Calculated properties

compound & space group & case & theory & result & measured \\
\hline
Pd3NiGe2Si2 & Pm & -1.5% uniaxial strain along [100] & PBE & lattice constant a 5.513 Å; lattice constant b 3.541 Å; lattice constant c 6.187 Å; density 7.965 g/cm³; mean distance to the nearest neighbour 2.424 Å; shortest distance from Ni to its first shell of neighbours 2.405 Å & - \\
tetragonal Mg2SnSiN4 & I-4 & P = 8 GPa & PBEsol & lattice constant a 4.645 Å; lattice constant c 8.629 Å; density 4.485 g/cm³; mean distance to the nearest neighbour 1.859 Å; shortest distance from Sn to its first shell of neighbours 2.038 Å; longest distance from Sn to its first shell of neighbours 2.038 Å & - \\
orthorhombic Si2CN4 & Aea2 & - & PBE & lattice constant a 5.528 Å; lattice constant b 14.01 Å; lattice constant c 4.896 Å; density 2.176 g/cm³; mean distance to the nearest neighbour 1.500 Å; shortest distance from Si to its first shell of neighbours 1.698 Å & a = 5.44, b = 13.58, c = 4.81 Å (powder, diffraction, on the paper's own axes) \\
CdMnTe2 & Cm & - & PBEsol & lattice constant a 7.693 Å; lattice constant b 4.518 Å; lattice constant c 7.732 Å; density 5.532 g/cm³; mean distance to the nearest neighbour 2.703 Å; β of the conventional cell 109.3 ° & - \\
tetragonal Be12Co & I4/mmm & (001) plane strained biaxially by -1.5% & PBEsol & lattice constant a 7.021 Å; lattice constant c 4.081 Å; density 2.759 g/cm³; mean distance to the nearest neighbour 2.100 Å; shortest distance from Be to its first shell of neighbours 2.040 Å; longest distance from Be to its first shell of neighbours 2.561 Å & unstrained Be12Co (I4/mmm): density = 2.493 g/cm³ (X-ray density); unstrained Be12Co (ThMn12 type, I4/mmm): a = 7.237, c = 4.249 Å \\
orthorhombic Co4Ni3Cu & Pmmm & +3% strain applied along the [010] axis & LDA & lattice constant a 3.367 Å; lattice constant b 3.618 Å; lattice constant c 6.739 Å; density 9.616 g/cm³; mean distance to the nearest neighbour 2.374 Å; shortest distance from Co to its first shell of neighbours 2.372 Å & - \\
monoclinic CdZn2O3 & Cm & - & PBEsol & lattice constant a 17.35 Å; lattice constant b 3.314 Å; lattice constant c 5.833 Å; density 6.099 g/cm³; mean distance to the nearest neighbour 2.001 Å; β of the conventional cell 109.1 ° & - \\
tetragonal Pt2ZnAg & P4/mmm & (001) plane strained biaxially by -2% & PBEsol & lattice constant a 3.876 Å; lattice constant c 3.929 Å; density 15.85 g/cm³; mean distance to the nearest neighbour 2.740 Å; shortest distance from Ag to its first shell of neighbours 2.740 Å; longest distance from Ag to its first shell of neighbours 2.759 Å & - \\
monoclinic LaYTa2O8 & P2 & (010) plane strained biaxially by +1% & PBEsol & lattice constant a 5.250 Å; lattice constant b 5.499 Å; lattice constant c 5.433 Å; density 7.655 g/cm³; mean distance to the nearest neighbour 2.000 Å; shortest distance from Ta to its first shell of neighbours 1.875 Å & - \\
Fe2Co3Ni3 & P-4m2 & -0.5% biaxial strain in the (001) plane & LDA & lattice constant a 3.445 Å; lattice constant c 6.847 Å; density 9.495 g/cm³; mean distance to the nearest neighbour 2.422 Å; shortest distance from Co to its first shell of neighbours 2.421 Å; longest distance from Co to its first shell of neighbours 2.436 Å & - \\
tetragonal silver gallium sulfide & - & (001) plane strained biaxially by +3% & PBE & lattice constant a 5.958 Å; lattice constant c 10.22 Å; density 4.424 g/cm³; mean distance to the nearest neighbour 2.405 Å; shortest distance from Ga to its first shell of neighbours 2.339 Å; longest distance from Ga to its first shell of neighbours 2.339 Å & unstrained AgGaS2 (I-42d): density = 4.702 g/cm³ (298 K); unstrained AgGaS2 (chalcopyrite, I-42d): a = 5.75 Å (300 K) \\
cubic Li2PdIn & F-43m & P = 5 GPa & r2SCAN & lattice constant a 6.216 Å; density 6.501 g/cm³; mean distance to the nearest neighbour 2.692 Å; mean distance from the Pd site to its 8 nearest neighbours 2.692 Å & - \\
orthorhombic TaV2CN2 & Amm2 & - & r2SCAN & lattice constant a 2.728 Å; lattice constant b 8.550 Å; lattice constant c 4.918 Å; density 9.349 g/cm³; mean distance to the nearest neighbour 2.122 Å; shortest distance from Ta to its first shell of neighbours 2.168 Å & - \\
Y3PbVO8 & Cmcm & - & PBE+U & lattice constant a 5.667 Å; lattice constant b 17.87 Å; lattice constant c 7.469 Å & - \\
η2-AlCu & - & (001) plane strained biaxially by -2.4% & LDA & lattice constant a 11.56 Å; lattice constant b 3.926 Å; lattice constant c 6.838 Å; density 5.815 g/cm³; mean distance to the nearest neighbour 2.399 Å; shortest distance from Al to its first shell of neighbours 2.342 Å & unstrained AlCu (η, C2/m): density = 5.31 g/cm³ \\
hexagonal TaWS4 & P-6m2 & - & rVV10 & lattice constant a 3.289 Å; lattice constant c 12.37 Å; density 7.066 g/cm³; mean distance to the nearest neighbour 2.469 Å & - \\